Crystal & Symmetry & System & experiment & Method & Remark & Result \\
\hline
HfSnO₄ & Pmn2₁ & N-for-O substitution (next to 2 Hf and 1 Sn), N doping level: 12.5% & - & r²SCAN & - & total magnetization of the cell 0.999 μ_B \\
(11-20)-oriented LaYGa₂Al₂ surface & P-3m1 & slab thickness = 8.6 Å & - & r²SCAN & - & mean density of states in a window of roughly ±0.2 eV centred on EF 0.521 states/eV per atom \\
(10-10)-oriented MgRh₃In₂ surface & P-3m1 & slab thickness = 7.7 Å & - & r2SCAN+D3(BJ)-ATM & - & surface formation energy 2.13 J/m² \\
CdSiSb2 & I-42d & - & - & LDA & doubtful: the gap is so narrow that the bands may be inverted & electron band mass 0.02 m_e \\
CdSnSe2 & P-1 & neutral Sn vacancy (site 1 of 2), 24-atom cell, from the pure elements & - & rMS-RPBEl & doubtful: it includes the strain energy of another functional's geometry & ΔEf 0.50 eV \\
Cs₆GaBAs₄ & C2 & - & - & r²SCAN & - & polycrystalline shear modulus in the Voigt-Reuss-Hill approximation 4.07 GPa; isotropic Young's modulus in the Voigt–Reuss–Hill (VRH) scheme 11.09 GPa; excess enthalpy over a mechanical mixture of C2/c Cs₃BAs₂ and C2/c Cs₃GaAs₂ 6.563 meV/atom; νH 0.362; longitudinal wave velocity of the polycrystalline aggregate 2.219 km/s; polycrystalline shear wave velocity 1.033 km/s \\
Nb₂CSSe & P3m1 & - & - & TM & - & mean density of states in a window of roughly ±0.2 eV centred on EF 0.236 states/eV per atom \\
(001)-oriented cubic dizirconium carbide surface & - & slab thickness = 7.0 Å & - & LDA & - & work function 3.23 eV \\
Bi5SbTe4S5 & Cm & - & - & r2SCAN+D4 & doubtful & hole eff. mass (directional harmonic avg.) 1.210 m_e \\
Sc₉ZrAl₂ & P4/mmm & neutral antisite Al on the Sc sublattice (site 1 of 4), pure-element reservoirs, 24-atom supercell & - & SCAN+rVV10 & doubtful: it includes the strain energy of another functional's geometry & ΔEf -0.70 eV \\
GeO₂ (germanium dioxide) & - & (001)-cut slab, thickness ~10 Å, Te replacing the outermost O atoms & - & r²SCAN & - & conduction band minimum below the vacuum level 3.99 eV \\
LaTiNO₂ & P1 & As-for-O substitution (site 6 of 8), As doping level: 12.5% & - & LDA & doubtful & total magnetization of the cell 0.000 μ_B; maximum atom-resolved spin moment 0.000 μ_B \\
tetragonal zircon BiVO4 & I41/amd & Co substituting for Bi, 1 in 8 & - & vdW-DF2 & - & total magnetization of the cell 4 μ_B; maximum atom-resolved spin moment 2.874 μ_B \\
VRh & P2/m & - & VRh (P4/mmm): volume = 13.58 Å³/atom (diffraction) & PET-OMat-S (machine-learned potential) & - & atomic volume 13.7 A^3/atom \\
Sn₃ZnO₄ & Amm2 & - & - & r2SCAN+D3(BJ) & - & length of lattice vector a 3.819 Å; lattice parameter b 7.532 Å; lattice parameter c 19.03 Å \\
Ba₃CrN₃ & P6₃/m & - & - & r2SCAN+rVV10 & - & mean density of states in a window of roughly ±0.4 eV centred on EF 0.176 states/eV per atom \\
(11-20)-oriented Ru₂PtAg surface & R3m & slab thickness = 4.1 Å & - & r²SCAN & - & ⟨dNN⟩ 2.573 Å; slab thickness between the outermost nuclei 2.915 Å; closest atom–atom distance 2.387 Å \\
Rb₂NiBr₄Cl₂ & I4/mmm & - & - & PBEsol & - & mean density of states in a window of roughly ±0.2 eV centred on EF 0.208 states/eV per atom; polycrystalline shear modulus in the Voigt-Reuss-Hill approximation 6.89 GPa; isotropic Young's modulus in the Voigt–Reuss–Hill (VRH) scheme 17.79 GPa; elastic tensor component C11 25.91 GPa; elastic tensor component C12 4.99 GPa; elastic tensor component C13 10.78 GPa \\
La₈P₃Se₅ & R-3m & neutral Se vacancy (site 1 of 3), simulation box of 32 atoms & - & HSE06 & - & mean density of states in a window of roughly ±0.4 eV centred on EF 0.370 states/eV per atom \\
CaBi2F8 & I4/mmm & (101) surface, 10.0 Å film & - & MS0 & - & computed minimum vertical band gap 4.751 eV \\
MgZn2Cd2HgTe6 & Cm & - & - & PBEsol & - & ΔEf -0.40 eV/atom \\
CaNi2Ga2 & P4/nmm & (100) surface, 4.1 Å film & - & PBEsol & doubtful & work function 2.86 eV \\
Ta2InSe2S2 & Imm2 & - & - & r2SCAN+SOC & doubtful: it includes the strain energy of another functional's geometry & ΔEf -0.98 eV/atom \\
In2HfO5 & - & (001) film, about 11 Å thick (on the ordered crystal's own axes), with V for the outermost In & - & TASK & - & magnetic moment per atom 0.25 μB/atom \\